Calculated properties

In5SnSb3Te (P1) by HSE06 -> electron Fermi-surface complexity factor calculated with the HSE06 hybrid functional 0.7, HSE06 electron effective mass along the lightest direction 0.02 m₀, largest principal electron effective mass (HSE06) 0.02 m₀, minimum vertical separation between the two lowest conduction bands near the CBM (HSE06) 2.54 eV, assured electron complexity factor (HSE06) 0.7, assured conduction-band density of states effective mass at the HSE06 level 0.01 m₀
Cs2Pd3Se4 (Fmmm) by r2SCAN+rVV10 -> net magnetization 0.00 μB per atom
HfZr7 (Immm) by r2SCAN -> calculated VBM–CBM gap 0.00 eV
Cr4SnSe8 (F-43m) by r2SCAN (remark: without scattering by electrons or spins; metallic, and in good metals electrons carry most of the heat; the lattice part leaves out scattering by electrons, so may be too high) -> BTE-calculated LTC along the a axis at 300 K using r2SCAN 6.98 W/m·K, BTE-calculated b-direction phonon thermal conductivity κ_ph at 300 K in r2SCAN 6.98 W/m·K, κ_ph ∥ c (300 K, BTE, r2SCAN) 6.98 W/m·K, direction-averaged phonon thermal conductivity of the isotopically pure crystal at 300 K from the Boltzmann transport equation with r2SCAN 7.09 W/m·K, lattice thermal conductivity along the most conductive direction at 300 K (BTE, r2SCAN) 6.98 W/m·K
antifluorite potassium oxide by r2SCAN+rVV10 -> mean atomic volume 21.1 A^3/atom; vs observed: volume 22.22 Å³/atom (diffraction)
HfAu2 (I4/mmm), (1 1 0) facet by r2SCAN -> vacuum work function 4.50 eV
Mg2HgZn2Se5 (C2), temperature: 900, bands: hse06, carriers: electrons, doping: 19 by derived from AMSET without the carriers' screening of phonons (r2SCAN's bands fitted to HSE06's, with spin-orbit coupling), and from the phonons' Boltzmann equation (r2SCAN+rVV10) -> peak n-type ZT at 900 K with the lattice thermal conductivity scaled from 300 K 0.406
Hf4GaGe (I422) by r2SCAN -> density ρ 12.22 g cm⁻³, energy above the lowest-energy combination of other phases -15 meV/atom, energy of cohesion 5.97 eV/atom, Fermi-level density of states 0.56 per eV per atom
zircon-type holmium chromate by HSE06 (remark: 4f moments left out) -> maximum magnetic moment on an individual atom 0.77 Bohr magnetons, saturation magnetisation μ_0M_s 0.00 T, magnetic energy difference ΔE = E_other − E_FM (lowest-energy other order) -3 meV per magnetic atom
LaSnO (P4/nmm) by r2SCAN -> phonon-limited resistivity at 300 K along the most conductive direction (r2SCAN) 31.91 μΩ·cm, ratio of the largest to the smallest principal resistivity calculated with r2SCAN 8.19, phonon-limited resistivity at 77 K from the Ziman formula (r2SCAN) 10.14 μΩ·cm, phonon-limited (1/ρ)(dρ/dT) at T = 300 K from r2SCAN 0.343 % per K, Drude mean free time of electrons at 300 K from the r2SCAN functional 5.5 fs, r2SCAN plasma frequency 4.44 eV
tetragonal lithium metaborate by strained cells' stresses (r2SCAN) -> longitudinal modulus C_L as entered in AMSET 333 GPa
Ca6OS5 (C2/m) by HSE06 -> mean atomic volume 21.5 A^3/atom